DFT results

According to WC, ordered Sc₀.₅Al₀.₂₅Ga₀.₂₅N (Cm) has a formation energy of -1.56 eV per atom. At the PBE+D3(BJ) level, ordered WSe₁.₅Te₀.₅ (C2/m) shows a formation energy of -0.42 eV per atom. At the r2SCAN level, Mg6SeTe5 (Cm) (remark: doubtful: it includes the strain energy of another functional's geometry) shows a formation energy of -1.12 eV per atom. As measured, TiO2 (tetragonal) has a formation enthalpy of -945.4 kJ/mol, or -3.266 eV/atom (298 K). According to r2SCAN, TiO2 (Pnma) (remark: doubtful: it includes the strain energy of another functional's geometry) has a formation energy of -3.29 eV per atom. At the PET-OMAD-S (machine-learned potential) level, ordered Mg₀.₂Zn₀.₈Se₀.₆Te₀.₄ (Cm) shows a formation energy of -0.65 eV per atom. At the PBE+D3 level, In₂GaSb₃ (Imm2) shows a formation energy of -0.15 eV per atom. According to PBEsol, LaYO₃ (C2/m) has a formation energy of -3.53 eV per atom. Experiment gives NiAl (Pm-3m) a formation enthalpy of -133 kJ/mol (give or take 0.018, at room temperature, by solution calorimetry). According to revPBE, CsCl-type NiAl (remark: doubtful: it includes the strain energy of another functional's geometry) has a formation energy of -0.65 eV per atom. According to PET-OMat-S (machine-learned potential), MnHgTe₂ (R3m) (remark: not the ground state) has a formation energy of -0.13 eV per atom. At the SevenNet-l3i5 (machine-learned potential) level, ordered In₀.₅Ga₀.₅PN₂O (P1) shows a formation energy of -0.68 eV per atom. At the rev-vdW-DF2 level, ordered CrCl₁.₅Br₁.₅ (R3) shows a formation energy of -1.15 eV per atom. In experiments on Cu2Sb (P4/nmm), the formation enthalpy is -12.6 kJ/mol (γ). At the PET-MAD-S 1.6 (machine-learned potential) level, cuprostibite (Cu₂Sb) shows a formation energy of 0.04 eV per atom. At the LDA level, VSn₂SSe₅ (Cm) (remark: doubtful: it includes the strain energy of another functional's geometry) shows a formation energy of -0.44 eV per atom. At the MACE-MPA-0 (machine-learned potential) level, HfRhGe (P-62m) shows a formation energy of -0.90 eV per atom. At the PBE level, ordered YSc₀.₅In₀.₂₅Ga₀.₂₅N₂ (Cm) (remark: doubtful: it includes the strain energy of another functional's geometry) shows a formation energy of -1.22 eV per atom. When Pt3Al (P4/mbm) is measured, the formation enthalpy is -280 kJ/mol (quoted from the de Boer 1988 and Pretorius 1991 compilations). At the PBEsol level, D0c Pt₃Al shows a formation energy of -0.72 eV per atom. At the AM05 level, ordered PbS₀.₈Se₀.₂ (Immm) (remark: doubtful: it includes the strain energy of another functional's geometry) shows a formation energy of -0.57 eV per atom. According to LDA, ordered In₀.₅Al₀.₅N (P3m1) (remark: doubtful: it includes the strain energy of another functional's geometry) has a formation energy of -1.00 eV per atom. According to r2SCAN, HfTiNb2Ge8 (C222) (remark: doubtful: it includes the strain energy of another functional's geometry) has a formation energy of -0.37 eV per atom. At the SevenNet-l3i5 (machine-learned potential) level, Cs5Sr2Sb3 (I4/mmm) shows a formation energy of -0.59 eV per atom. According to PBE, Zr₂PbSiO₈ (I4̄m2) (remark: doubtful: it includes the strain energy of another functional's geometry) has a formation energy of -2.45 eV per atom. At the PET-MAD-S 1.6+D3(BJ) (machine-learned potential) level, W₃S₄Se₂ (Cm) shows a formation energy of -0.89 eV per atom. According to PBEsol, a nanosheet of ordered Hf₀.₂₅Zr₀.₇₅SnTe₄ (remark: doubtful: it includes the strain energy of another functional's geometry) has a formation energy of -0.39 eV per atom. At the MACE-MPA-0 (machine-learned potential) level, Ga₆P₃Sb₂As (Pm) shows a formation energy of -0.29 eV per atom.